Simulation summary

[r2SCAN+rVV10] monoclinic ordered Hf0.5Zr0.5SSe in C2/m, nanosheet, 5-layer slab: electron affinity = 5.24 eV
[DFT-PBEsol] rhombohedral ZnNi2Co (10-10) in R-3m, 5.8 Å thick layer: surface energy = 2.19 J/m2
[HSE12] orthorhombic ordered PbSe0.5Te0.5 (100) in Pmmn, 4.4 Å thick layer: ionization energy = 4.93 eV
[DFT-HSE06] rhombohedral ordered Hg0.5Zn0.5Se0.25Te0.75 in R3m, Cl_Se center, site fraction 1/4: calculated gap between filled and empty levels = 0.000 eV
[PBEsol+SOC] UPb2 in Cmmm, (100) surface, 4.5 Å film: work function = 3.96 eV
[r2SCAN+SOC] monoclinic Au6ZrMg in C2/m, Hf_Zr center, site fraction 1/4: density of states within about 0.4 eV of the Fermi level = 0.341 states/eV per atom
[DFT-PBEsol] LaCuIn in P-62m, (10-10) surface, 12.9 Å film: density of states within about 0.2 eV of the Fermi level = 0.782 states/eV per atom
[r2SCAN+D3(BJ)-ATM] tetragonal CaRbF3 in P4/mbm (remark: doubtful): hole mass (harmonic mean over directions) = 4.198 m_e
[DFT-r2SCAN] Sr3Ga3Ge2TaO14 in P321, Fe substituting for Ge, 1 in 4: substitution energy = 2.29 eV
[GFN1-xTB (tight binding)] hexagonal NbSe2 in P63/mmc, N_Se center (site 1 of 2), N doping level: 12.5% (remark: doubtful: it relaxed to a cell whose proportions differ from the given one's by over 8%): density of states within about 0.4 eV of the Fermi level = 0.968 states/eV per atom
[DFT-HSE06] trigonal Ni6Pt3Co5 in P3m1, Al_Ni center (site 5 of 6), Al doping level: 16.7% (remark: doubtful: the cells may be in different spin or electronic states, so their differences needn't come from the stated change): density of states within about 0.4 eV of the Fermi level = 0.388 states/eV per atom, spin polarisation near the Fermi level = -34.89 %, net spin moment of the cell = 14.94 μB, largest spin moment on one atom = 2.244 μB
[PET-OMAD-S (machine-learned potential)] tetragonal AgCuPt12Zr2 in I4/mmm: bulk modulus = 228 GPa
[DFT (LDA)] V3Mn in Fm-3m, (110) surface, 8.2 Å film (remark: doubtful: it includes the strain energy of another functional's geometry): surface energy = 3.13 J/m2
[DFT-r2SCAN] monoclinic Pt4Ca3Si2 (010) in C2/m, 6.4 Å thick layer: work function = 3.29 eV
[DFT-r2SCAN] orthorhombic Ba2HgAsBi (100) in Cmc21, 7.2 Å thick layer: ionization energy = 3.57 eV
[DFT-PBEsol] triclinic ordered Zn0.5Cd0.5As4 in P-1: calculated band gap = 0.00 eV
[MACE-MPA-0 (machine-learned potential)] orthorhombic Al3CuSc2YGe2 (110) in Amm2, 7.6 Å thick layer: surface energy = 1.47 J/m2
[DFT-PBEsol] hexagonal-diamond Ge in P63/mmc: lattice constant a = 4.002 Å, lattice constant c = 6.598 Å; vs expt.: Ge (P63/mmc): a = 3.986, c = 6.577 Å (nanostructure, synchrotron X-ray diffraction)
[DFT-HSE06] YRu2Ga2B in P4/mmm, Ir substituting for Ru, 1 in 8: density of states within about 0.4 eV of the Fermi level = 0.244 states/eV per atom
[DFT-HSE06] monoclinic Ga3Sc5 in C2/m, Lu_Sc center (site 3 of 4), site fraction 1/20: substitution energy = 0.04 eV
[DFT-PBEsol] TiInAgS3, slab model of the (010) surface, slab thickness of about 8 Å, indexed in the ordered cell, In atoms nearest the surface replaced with Li: electron affinity = 4.38 eV
[r2SCAN+rVV10] tetragonal Sn4PtIr (101) in P4/mmm, 11.1 Å thick layer: work function = 4.42 eV
[DFT-HSE06] monoclinic Hf6C5O in C2/m (remark: doubtful: it includes the strain energy of another functional's geometry): energy of formation = -1.39 eV/atom
[BEEF-vdW] tetragonal ordered TaW0.8Mo0.2 in P4/mmm (remark: doubtful: it includes the strain energy of another functional's geometry): energy of formation = -0.11 eV/atom